First-principles data

compound; space group; case; functional; remark; result; experimental value
ZnMgPb2Se4; Pmmm; -; DFT-PBEsol; -; density of states N(E) averaged over approximately EF ± 0.2 eV 0.164 states/eV per atom; -
monoclinic silver(I) carbonate; -; +1% uniaxial strain along [001]; DFT-PBEsol; doubtful: it relaxed to a cell whose proportions differ from the given one's by over 8%; cell volume per atom 12.3 A^3/atom; unstrained Ag2CO3 (P21/m): volume 12.57 Å³/atom (diffraction)
Sr6AsP2At3; C2/m; -1% uniaxial strain along [100]; DFT-r2SCAN; -; cell volume per atom 36.4 A^3/atom; -
AlCsS2; C2/c; -; SevenNet-l3i5 (machine-learned potential); without LO-TO splitting; highest optical phonon frequency at Γ 488 cm⁻¹; -